Formula & Space group & Case & Theory & Remark & Result & measured \\
\hline
L10 CuAu & P4/mmm, no. 123 & - & PET-OMat-S (machine-learned potential) & - & atomic volume 15 Å3/atom & volume = 14.39 Å³/atom (diffraction) \\
tetragonal vanadia & I4/mmm, no. 139 & - & RPBE & - & atomic volume 16 Å3/atom & V2O5 (Pmmn): volume = 12.91 Å³/atom (diffraction) \\
Fe2PtNi & I4/mmm & on the lattice of Fe2CoNi & DFT (PBEsol) & - & total magnetic moment per atom 1.5 μB/atom & - \\
orthorhombic PtLi$_{2}$O$_{2}$ & Immm, no. 71 & with the lattice vectors of Li$_{2}$NiO$_{2}$ & DFT (PBEsol) & - & polycrystalline shear modulus in the Voigt-Reuss-Hill approximation 51.93 GPa; aggregate Young's modulus Y (VRH) 140.4 GPa; isotropic Poisson ratio (VRH) 0.352; longitudinal wave speed c$_{L}$ in a polycrystal 5.099 km/s; v$_{t}$ (polycrystal) 2.437 km/s & - \\
hcp copper & P6$_{3}$/mmc, no. 194 & - & EAM (force field) & - & polycrystalline shear modulus in the Voigt-Reuss-Hill approximation 42.55 GPa; aggregate Young's modulus Y (VRH) 115.1 GPa; isotropic Poisson ratio (VRH) 0.352; longitudinal wave speed c$_{L}$ in a polycrystal 4.587 km/s; v$_{t}$ (polycrystal) 2.191 km/s; elastic-constant Debye temperature T$_{D}$ 321.3 K & Cu (Fm-3m): shear modulus = 48 GPa (polycrystal, 293 K), longitudinal speed of sound = 4.7 km/s (polycrystal, 293 K), transverse speed of sound = 2260 m/s (mean value), Debye temperature = 343 K (calorimetric, low temperature); Cu (fcc, Fm-3m): Young's modulus = 123 GPa, Poisson's ratio = 0.34 (298 K) \\
trigonal ordered CuGa$_{0.5}$Al$_{0.5}$O$_{2}$ & P-3m1, no. 164 & (0001) biaxial strain, ε = +1.2% & DFT (PBEsol) & - & computed E$_{g}$ 1.3 eV & unstrained CuGa0.5Al0.5O2 (alloy, R-3m): band gap = 2.84 eV (optical absorption) \\
BiSb3S2Te4 & Cm & +1.6% uniaxial strain along [100], other dimensions held & revPBE+D3(BJ) & - & computed E$_{g}$ 0.2 eV & - \\
orthorhombic disodium oxide & Pnma, no. 62 & +3% axial strain along [100] at fixed cross-section & DFT-LDA & - & computed E$_{g}$ 1.6 eV & - \\
orthorhombic Al$_{3}$Co$_{3}$TaTi & Pmm2, no. 25 & - & DFT (PBEsol) & - & electronic density of states near the Fermi level (within about 0.2 eV) 0.929 states/eV per atom & - \\
T2-V$_{5}$B$_{2}$Si & - & (001) plane strained biaxially by +2%, remaining dimensions unchanged & r2SCAN meta-GGA & - & electronic density of states near the Fermi level (within about 0.4 eV) 0.457 states/eV per atom; strain energy 15.99 meV per atom; avg. in-plane stress (+ = tension) 11.08 GPa & - \\
hexagonal ordered W$_{0.5}$Mo$_{0.5}$S$_{2}$ & P-6m2, no. 187 & - & DFT-LDA & - & atomic volume 17 Å3/atom & - \\
orthorhombic NbTiSi$_{4}$ & F222, no. 22 & -1.5% uniaxial deformation along [001] & DFT (PBEsol) & doubtful & strain energy 4.476 meV per atom & - \\
tetragonal TiSnPb$_{2}$O$_{6}$ & P4mm, no. 99 & - & r2SCAN meta-GGA & doubtful: it includes the strain energy of another functional's geometry & heat of formation -2.1 eV/atom & - \\
wurtzite CdTe & P63mc & +0.8% biaxial strain in the (0001) plane & DFT (PBEsol) & - & lattice parameter along the a axis 4.606 Å; cell parameter along the c axis 7.447 Å; crystallographic density D$_{x}$ 5.827 g/cc; mean nearest-neighbour (NN) spacing 2.810 Å; shortest Cd nearest-neighbour distance 2.810 Å; first-shell Cd bond distance (max.) 2.812 Å & unstrained CdTe (P63mc): a = 4.57, c = 7.47 Å; unstrained CdTe (wurtzite, P63mc): density = 5.9 g/cm³ (300 K) \\
TiSeTe & - & freestanding sheet & DFT (PBE) & doubtful & workfunction 4.8 eV & - \\
low quartz (silicon dioxide) & - & - & non-SCC DFTB (tight binding) & - & energy relative to the C2 phase -26.71 meV per atom & - \\